Calculations on a thin (110)-oriented layer of La3AuZn2 (about 8 Å thick, with Hg for the outermost Au) with mBEEF yield a DOS within ~0.2 eV of EF of 0.983 states/eV per atom. With DFT-LDA, we obtain for Sr4Pd3AuZn4 in No. 6 (remark: doubtful: it includes the strain energy of another functional's geometry) a mixing enthalpy with respect to Pnma SrPdZn and Pnma SrAuZn of 1.035 meV/atom. With GGA-PBEsol, we obtain for Nb2IrAl3 in No. 194 an enthalpy of formation of -0.6 eV per atom. With r²SCAN, we obtain for a thin (11-20)-oriented layer of BaPdP (about 8 Å thick (on the ordered crystal's own axes), with La for the outermost Ba) an E_vac − EF of 3.8 eV. With r²SCAN, we obtain for a (100) film of W5Mo4 (about 9 Å thick, with Ru for the outermost W) an E_vac − EF of 4.0 eV. With BEEF-vdW, we obtain for a neutral Al_{As} center (site 3 of 4) in In6AlP3As4 in No. 8 (42-atom cell) a DOS within ~0.4 eV of EF of 0.426 states/eV per atom. Calculations on W substituting for Nb in TiNbCo4Ag2 in P-4m2 (1 in 4) with GGA-PBEsol yield a DOS within ~0.4 eV of EF of 0.760 states/eV per atom, a spin polarisation near the Fermi level of -17.15 %, a total spin moment ms of the cell of 1.548 Bohr magnetons and a maximum site-projected spin moment of 0.210 Bohr magnetons. Calculations on In3AlSb2As2 in No. 38 with PET-OMAD-S (machine-learned potential) yield a bulk modulus K of 50 GPa. With r²SCAN, we obtain for a (010)-oriented RbTlAu2I4 surface in No. 23 (8.5 Å film) an electron affinity χ of 3.0 eV. Calculations on FeCoNi6 in No. 63 with SevenNet-0 (machine-learned potential) yield a volume of 11 Å3/atom. With HSE, we obtain for Co5PdHfGe4 in No. 38 a calculated bandgap of 0.0 eV. Calculations on a (100)-oriented TiPd5Cu2 surface in No. 139 (5.9 Å film) with GGA-PBEsol yield a surface energy of 2.0 J/m^2. With HSE, we obtain for a Re_{Ru} center in NaLa2RuO6 in No. 14 (1 in 4) (remark: not the ground state; doubtful) a calculated width of the largest electronic gap close to EF of 1.225 eV. With GGA-PBEsol, we obtain for a neutral V_{Y} center (site 2 of 2) in Y2ScInN4 in No. 25 (32-atom cell) (remark: doubtful: the moment doesn't fit the electron count, so bands are partly filled on this k-mesh) a total spin moment ms of the cell of 1.458 Bohr magnetons and a maximum site-projected spin moment of 0.240 Bohr magnetons. Calculations on the (11-20) surface of WTi2SiC4 in P3m1 (4.8 Å film) with GGA-PBEsol yield an ionization potential of 4.2 eV. Calculations on WMoS4 in Cm with HSE06+D3 yield a calculated bandgap of 1.6 eV. When WMoS4 (alloy, P63/mmc) is measured, the band gap is 1.4 eV (photoluminescence at ambient conditions). Calculations on a S_{Se} center (next to 2 Ti and 1 Zr) in a sheet of HfZrTi2Se8 (1 in 32) with HSE12 yield a calculated width of the largest electronic gap close to EF of 0.914 eV and a calculated gap between the highest occupied and lowest unoccupied levels of 0.914 eV. Calculations on the (010) surface of Cu2ZnSiS3Te in Cm (11.3 Å film) with TM (remark: doubtful: it includes the strain energy of another functional's geometry) yield a surface energy of 0.5 J/m^2. With GGA-PBEsol, we obtain for an Y_{Sr} center in SrSc2Te4 in No. 11 (1 in 4) an energy of substitution of 0.3 eV. Calculations on Zr2TiS4Se2 in No. 8 with HSE06+D3(BJ) yield a calculated minimum direct band gap of 1.260 eV and a directional harmonic mean hole mass ⟨1/mh*⟩⁻¹ of 0.331 mₑ. Calculations on a (101)-oriented SrBe2N2 surface in No. 140 (8.9 Å film) with SG4 yield an electron affinity χ of 1.9 eV. Calculations on a (111)-oriented Mg8SiSn3 surface in No. 221 (7.7 Å film) with HSE yield a surface energy of 0.5 J/m^2. Calculations on Zn substituting for Al (7-fold site) in LaAl3Ge2 in P63/mmc (1 in 18) with GGA-PBEsol yield a DOS within ~0.4 eV of EF of 0.459 states/eV per atom. With r²SCAN, we obtain for a neutral Ti vacancy in Li2TiN2 in P-3m1 (45-atom cell) (remark: doubtful: the moment doesn't fit the electron count, so bands are partly filled on this k-mesh) a total spin moment ms of the cell of 3.559 Bohr magnetons and a maximum site-projected spin moment of 0.432 Bohr magnetons. With PET-OMat-S (machine-learned potential), we obtain for a neutral Te_{S} center (site 3 of 3) in a sheet of Hf2S3Te (36-atom cell, from the pure elements) a defect formation energy of 1.2 eV. Calculations on a two-dimensional structure of Hf3Ta2Se10 in No. 12 (1 layer) with r²SCAN+rVV10 yield an E_vac − EF of 5.3 eV. With r²SCAN, we obtain for CsCo2S2 in No. 139 a net magnetic moment μ of 1.0 μB per atom. Calculations on Ti3VMo4Pd4 in No. 107 with r²SCAN yield a density of 9.110 g/cc, an average distance from each atom to its closest neighbor of 2.620 Å, a length of lattice vector a of 4.457 Å, a unit cell dimension c of 18.42 Å, a mean bond length at the V site for 14-fold coordination of 2.867 Å and a mean bond length at the Ti site for 14-fold coordination of 2.885 Å. With MACE-MPA-0 (machine-learned potential), we obtain for CsInVCl6 in P312 (remark: not the ground state) an elastic modulus C44 of 4.24 GPa, a Poisson's ratio from the Hill-averaged bulk and shear moduli of 0.309, a longitudinal sound speed in the polycrystalline material of 2.812 km s⁻¹, a transverse acoustic velocity vT in polycrystalline form of 1.479 km s⁻¹ and a θD from the mean sound velocity of 152.2 K. Calculations on SrPb2SnO in No. 123 with DFT-LDA yield an enthalpy of formation of -1.0 eV per atom. With PBEsol+DMFT, we obtain for TlCrC2O6 in R-3 a max. long-lived d moment (PM state) of 2.949 Bohr magnetons and a highest instantaneous on-site magnetic moment of the d electrons of 3.087 Bohr magnetons. Calculations on Rh7In3 in No. 12 with HSE yield a DOS within ~0.2 eV of EF of 0.619 states/eV per atom.